Formula & Space group & Case & experiment & Functional & Remark & Result \\
\hline
Ni1 Pd2 Pt1 Si4 & Pm & biaxial ε$_∥$ = -2%, (001) plane & - & LDA & - & lattice constant a 5.314 Å; unit-cell parameter b 3.393 Å; unit cell dimension c 5.976 Å; crystal density 8.922 g/cm^3; average nearest-neighbour interatomic distance 2.349 Å; shortest Pd nearest-neighbour distance 2.373 Å \\
Mn2 P2 Sr1 & P$\bar{3}$m1 & - & - & PBEsol & - & lattice constant a 3.777 Å; unit cell dimension c 7.063 Å; crystal density 4.937 g/cm^3; average nearest-neighbour interatomic distance 2.389 Å \\
Al1 Ga2 In2 Sb5 & C2 & - & - & r2SCAN & - & lattice constant a 6.310 Å; unit-cell parameter b 31.59 Å; unit cell dimension c 4.460 Å; crystal density 5.305 g/cm^3; average nearest-neighbour interatomic distance 2.708 Å \\
6H-ZnS & P6$_3$mc & biaxial ε$_∥$ = -1.5%, (0001) plane & unstrained ZnS (6H, P63mc): a = 3.82, c = 18.71 Å, density = 4.099 g/cm³ & PBE & - & lattice constant a 3.788 Å; unit cell dimension c 19.04 Å; crystal density 4.104 g/cm^3; average nearest-neighbour interatomic distance 2.336 Å; shortest Zn nearest-neighbour distance 2.336 Å; longest center-to-vertex distance in the Zn coordination polyhedron 2.354 Å \\
Sr2HfZrO6 & Amm2 & - & - & PBE & - & lattice constant a 8.308 Å; unit-cell parameter b 5.872 Å; unit cell dimension c 5.904 Å; crystal density 6.238 g/cm^3; average nearest-neighbour interatomic distance 2.185 Å \\
Al1 N4 Sc2 Y1 & Cm & biaxial ε$_∥$ = +1%, (001) plane & - & PBEsol & - & lattice constant a 10.62 Å; unit-cell parameter b 3.196 Å; unit cell dimension c 5.503 Å; crystal density 4.723 g/cm^3; average nearest-neighbour interatomic distance 2.191 Å; shortest Sc nearest-neighbour distance 2.160 Å \\
Al2 La1 O6 Y1 & P4/mmm & biaxial ε$_∥$ = +3%, (001) plane & - & PBE & - & lattice constant a 5.496 Å; unit cell dimension c 3.691 Å; crystal density 5.626 g/cm^3; average nearest-neighbour interatomic distance 2.052 Å; shortest O nearest-neighbour distance 1.846 Å; longest center-to-vertex distance in the O coordination polyhedron 1.944 Å \\
Cr1 Ni1 Te2 & P$\bar{3}$m1 & - & - & PBEsol & - & lattice constant a 3.944 Å; unit cell dimension c 5.616 Å; crystal density 8.033 g/cm^3; average nearest-neighbour interatomic distance 2.663 Å; shortest Cr nearest-neighbour distance 2.700 Å; longest center-to-vertex distance in the Cr coordination polyhedron 2.808 Å \\
6H-SiC & P6$_3$mc & +0.5% [11$\bar{2}$0] uniaxial strain & unstrained SiC (6H, P63mc): density = 3210 kg/m³ (300 K); unstrained SiC (hexagonal, P63mc): a = 3.081, c = 15.117 Å (300 K) & PBE & - & lattice constant a 3.096 Å; unit cell dimension c 15.18 Å; crystal density 3.160 g/cm^3; average nearest-neighbour interatomic distance 1.895 Å; shortest Si nearest-neighbour distance 1.895 Å; longest center-to-vertex distance in the Si coordination polyhedron 1.904 Å \\
C1 Nb1 & F$\bar{4}$3m & -0.75% [111] uniaxial strain & unstrained C1 Nb1 (B1 (rock salt), Fm-3m): density = 7.78 g/cm³ & PBE & - & lattice constant a 4.826 Å; crystal density 6.202 g/cm^3; average nearest-neighbour interatomic distance 2.086 Å; shortest C nearest-neighbour distance 2.086 Å; longest center-to-vertex distance in the C coordination polyhedron 2.091 Å; strain averaged over the two transverse directions 0.257 % \\
hcp Ru & P63/mmc & at 10 GPa & Ru (P63/mmc) at ambient pressure: a = 2.704, c = 4.281 Å (293 K); Ru (hexagonal, P63/mmc) at ambient pressure: density = 12.45 g/cm³ & PBEsol & - & lattice constant a 2.667 Å; unit cell dimension c 4.208 Å; crystal density 12.95 g/cm^3; average nearest-neighbour interatomic distance 2.607 Å; shortest Ru nearest-neighbour distance 2.607 Å; longest center-to-vertex distance in the Ru coordination polyhedron 2.667 Å \\
ordered In$_{0.4}$Al$_{0.6}$P & Imm2 & biaxial ε$_∥$ = +1%, (100) plane & - & PBEsol & - & lattice constant a 3.951 Å; unit-cell parameter b 20.12 Å; unit cell dimension c 5.677 Å; crystal density 3.425 g/cm^3; average nearest-neighbour interatomic distance 2.409 Å; shortest P nearest-neighbour distance 2.371 Å \\
FeCoNi & Amm2 & +3% biaxial strain in the (001) plane & - & PBEsol & - & lattice constant a 4.165 Å; unit-cell parameter b 2.524 Å; unit cell dimension c 12.55 Å; crystal density 8.732 g/cm^3; average nearest-neighbour interatomic distance 2.437 Å; shortest Ni nearest-neighbour distance 2.433 Å \\
MoV3O8 & Cm & at 12 GPa & - & r2SCAN & - & lattice constant a 12.15 Å; unit-cell parameter b 3.653 Å; unit cell dimension c 6.243 Å; crystal density 4.831 g/cm^3; average nearest-neighbour interatomic distance 1.788 Å; shortest Mo nearest-neighbour distance 1.895 Å \\
Co1 Mo2 Ru1 Si2 & Pmmm & biaxial ε$_∥$ = +2.4%, (001) plane & - & PBE & - & lattice constant a 3.934 Å; unit-cell parameter b 4.219 Å; unit cell dimension c 5.719 Å; crystal density 7.137 g/cm^3; average nearest-neighbour interatomic distance 2.448 Å; shortest Si nearest-neighbour distance 2.406 Å \\
La1 Li1 O7 V2 & I$\bar{4}$m2 & +2% [110] uniaxial strain & - & r2SCAN & - & lattice constant a 3.703 Å; unit cell dimension c 18.85 Å; crystal density 4.623 g/cm^3; average nearest-neighbour interatomic distance 1.906 Å; shortest La nearest-neighbour distance 2.590 Å; longest center-to-vertex distance in the La coordination polyhedron 2.668 Å \\
S3 Se1 W1 Zr1 & P3m1 & biaxial ε$_∥$ = +1.2%, (0001) plane & - & r2SCAN+D3(BJ) & - & lattice constant a 3.433 Å; unit cell dimension c 12.40 Å; crystal density 5.908 g/cm^3; average nearest-neighbour interatomic distance 2.520 Å; shortest Se nearest-neighbour distance 2.570 Å; longest center-to-vertex distance in the Se coordination polyhedron 2.570 Å \\
CoTa2O6 & C2/m & - & - & PBEsol & - & lattice constant a 9.797 Å; unit-cell parameter b 3.753 Å; unit cell dimension c 6.503 Å; crystal density 7.942 g/cm^3; average nearest-neighbour interatomic distance 1.881 Å; interaxial angle β in the conventional cell 115.3 deg \\
WC-type NbN & P$\bar{6}$m2 & at 2.5 GPa & NbN (B1 (NaCl), Fm-3m) at ambient pressure: density = 8.43 g/cm³; NbN (P-6m2) at ambient pressure: a = 2.94, c = 2.79 Å (diffraction) & PBE & - & lattice constant a 2.952 Å; unit cell dimension c 2.874 Å; crystal density 8.187 g/cm^3; average nearest-neighbour interatomic distance 2.229 Å; shortest N nearest-neighbour distance 2.229 Å; longest center-to-vertex distance in the N coordination polyhedron 2.229 Å \\
zinc-blende InSb & F-43m & - & a = 6.48 Å (cubic), density = 5.78 g/cm³ (zincblende, 298 K) & r2SCAN & - & lattice constant a 6.556 Å; crystal density 5.578 g/cm^3; average nearest-neighbour interatomic distance 2.839 Å; shortest In nearest-neighbour distance 2.839 Å; longest center-to-vertex distance in the In coordination polyhedron 2.839 Å \\
Mo1 Se6 Ta1 V2 & R3 & biaxial ε$_∥$ = +2.25%, (0001) plane & - & PBE & doubtful & lattice constant a 6.480 Å; unit cell dimension c 17.17 Å; crystal density 6.804 g/cm^3; average nearest-neighbour interatomic distance 2.560 Å; shortest V nearest-neighbour distance 2.548 Å; longest center-to-vertex distance in the V coordination polyhedron 2.839 Å \\
Co1 Hf1 Ni2 Si4 & Pm & - & - & PBEsol & - & lattice constant a 5.251 Å; unit-cell parameter b 3.658 Å; unit cell dimension c 5.471 Å; crystal density 7.549 g/cm^3; average nearest-neighbour interatomic distance 2.319 Å; interaxial angle β in the conventional cell 102.0 deg \\
Al1 B4 N5 & R3m & - & - & PBEsol & - & lattice constant a 2.665 Å; unit cell dimension c 32.90 Å; crystal density 3.454 g/cm^3; average nearest-neighbour interatomic distance 1.569 Å \\
Co2 Ni3 Si10 & R$\bar{3}$m & - & - & PBEsol & - & lattice constant a 3.774 Å; unit cell dimension c 46.42 Å; crystal density 5.001 g/cm^3; average nearest-neighbour interatomic distance 2.284 Å; shortest Ni nearest-neighbour distance 2.299 Å; longest center-to-vertex distance in the Ni coordination polyhedron 2.403 Å \\
Ga4 S1 Se2 Te1 & P3m1 & P3m1 chemical order, 25% hetero-pairs & - & PBE+D3(BJ) & - & lattice constant a 3.819 Å; unit cell dimension c 15.87 Å; crystal density 4.942 g/cm^3; average nearest-neighbour interatomic distance 2.474 Å \\
Ge3N2P2 & Pm & -1% biaxial strain in the (001) plane & - & PBE & - & lattice constant a 7.809 Å; unit-cell parameter b 3.240 Å; unit cell dimension c 9.305 Å; crystal density 4.483 g/cm^3; average nearest-neighbour interatomic distance 2.025 Å; shortest P nearest-neighbour distance 2.228 Å \\
Fe1 Ni6 Pt1 & Fm$\bar{3}$m & biaxial ε$_∥$ = -2%, (111) plane & - & PBE & - & lattice constant a 7.146 Å; crystal density 10.99 g/cm^3; average nearest-neighbour interatomic distance 2.498 Å; shortest Pt nearest-neighbour distance 2.498 Å; longest center-to-vertex distance in the Pt coordination polyhedron 2.554 Å; strain along the (111) plane normal 1.287 % \\
SnGe & I-4m2 & +1.6% biaxial strain in the (001) plane & - & r2SCAN & - & lattice constant a 4.396 Å; unit cell dimension c 18.23 Å; crystal density 5.410 g/cm^3; average nearest-neighbour interatomic distance 2.637 Å; shortest Ge nearest-neighbour distance 2.564 Å; longest center-to-vertex distance in the Ge coordination polyhedron 2.668 Å \\
Ge2 Si1 & P3m1 & +0.75% [11$\bar{2}$0] uniaxial strain & - & PBEsol & - & lattice constant a 3.963 Å; unit cell dimension c 19.35 Å; crystal density 4.356 g/cm^3; average nearest-neighbour interatomic distance 2.413 Å; shortest Si nearest-neighbour distance 2.399 Å; longest center-to-vertex distance in the Si coordination polyhedron 2.425 Å \\
Sb1 Se4 V1 & P$\bar{6}$m2 & - & - & PBE+D3(BJ) & - & lattice constant a 3.469 Å; unit cell dimension c 12.84 Å; crystal density 6.067 g/cm^3; average nearest-neighbour interatomic distance 2.653 Å \\
FeSi-type RuSi & - & at 1.5 GPa & RuSi (B20, P213) at ambient pressure: a = 4.707 Å; RuSi (cubic, T^4, P213) at ambient pressure: density = 8.3 g/cm³ & PBE & - & lattice constant a 4.724 Å; crystal density 8.136 g/cm^3; average nearest-neighbour interatomic distance 2.391 Å; shortest Ru nearest-neighbour distance 2.391 Å; longest center-to-vertex distance in the Ru coordination polyhedron 2.894 Å; ΔV/V$_0$ -0.739 % \\
As1 In6 P5 & C222 & biaxial ε$_∥$ = +2%, (001) plane & - & PBEsol & - & lattice constant a 6.028 Å; unit-cell parameter b 18.07 Å; unit cell dimension c 5.775 Å; crystal density 4.849 g/cm^3; average nearest-neighbour interatomic distance 2.567 Å; shortest In nearest-neighbour distance 2.560 Å \\